crystal  symmetry  case  experiment  theory  remark  result
CuAgSc2  P4mm  cell parameters taken from Ti2AgCu  -  DFT (PBEsol)  -  density of states within about 0.2 eV of the Fermi level 0.949 states/eV per atom; mean Fermi velocity 1.717 10⁵ m/s
W2C (ditungsten carbide)  P-31m  ε_biax = +1.2% in the (10-10) plane  -  DFT (PBEsol)  -  density of states within about 0.2 eV of the Fermi level 0.583 states/eV per atom; energy relative to the unstrained cell 6.911 meV/atom; mean in-plane stress, positive in tension 7.369 GPa
InBe3  P-6m2  -  -  DFT-LDA  -  density of states within about 0.2 eV of the Fermi level 0.275 states/eV per atom
Cu  Fm-3m  -  shear modulus 45 GPa (approximate), Young's modulus 130 GPa (soft), C11 168.4 GPa (fcc), C12 121.4 GPa (single crystal, 300 K)  DFT (PBEsol)  -  density of states within about 0.2 eV of the Fermi level 0.296 states/eV per atom; mean Fermi velocity 10.98 10⁵ m/s; shear modulus (Hill average) 58.56 GPa; Young's modulus (Hill average) 157.1 GPa; elastic constant C11 205.2 GPa; elastic constant C12 145.5 GPa
rutile tungsten dioxide  P4_2/mnm  ε_biax = +1.2% in the (001) plane  -  DFT (PBEsol)  doubtful  density of states within about 0.2 eV of the Fermi level 0.237 states/eV per atom
Au2Hf  I4/mmm  -  -  revPBE  -  density of states within about 0.2 eV of the Fermi level 0.476 states/eV per atom; mean Fermi velocity 2.932 10⁵ m/s
KSrNbPO6  F-43m  -  -  AM05  -  density of states within about 0.2 eV of the Fermi level 0.387 states/eV per atom
SnZn2Hg  F-43m  -  -  RPBE  doubtful: the k-mesh, or the interpolation on it, may be too coarse  density of states within about 0.2 eV of the Fermi level 0.394 states/eV per atom
Cu5Ni3  P2/m  ε_biax = +1.5% in the (010) plane  -  DFT (PBE)  doubtful  density of states within about 0.2 eV of the Fermi level 0.857 states/eV per atom
Pd2GeSi  Pmn2_1  ε_biax = -0.75% in the (001) plane  -  DFT (PBEsol)  -  density of states within about 0.2 eV of the Fermi level 0.252 states/eV per atom; energy relative to the unstrained cell 1.160 meV/atom; mean in-plane stress, positive in tension -1.542 GPa
LiBiSe3  R-3c  -  -  DFT (PBEsol)  -  density of states within about 0.2 eV of the Fermi level 0.522 states/eV per atom
IrPt  R-3m  -  -  r2SCAN meta-GGA  -  density of states within about 0.2 eV of the Fermi level 1.261 states/eV per atom; mean Fermi velocity 5.032 10⁵ m/s; energy relative to the Cmmm structure -124.8 meV/atom
CrMoN2  Pmm2  +2% biaxial strain in the (001) plane, other dimensions held  -  DFT (PBEsol)  -  density of states within about 0.2 eV of the Fermi level 0.697 states/eV per atom; mean Fermi velocity 3.247 10⁵ m/s
Ti2Sr2P2OF2  I4/mmm  -  -  LAK  -  density of states within about 0.2 eV of the Fermi level 0.380 states/eV per atom
TiWAgCu  P4mm  -  -  DFT-LDA  -  density of states within about 0.2 eV of the Fermi level 0.995 states/eV per atom; mean Fermi velocity 2.655 10⁵ m/s
PtCo3Fe4  Cmmm  -2% strain applied along the [010] axis  -  DFT (PBEsol)  -  density of states within about 0.2 eV of the Fermi level 0.926 states/eV per atom; spin polarisation near the Fermi level -56.52 %; largest spin moment on one atom 2.695 μB; energy relative to the unstrained cell 2.088 meV/atom; uniaxial stress, positive in tension -2.731 GPa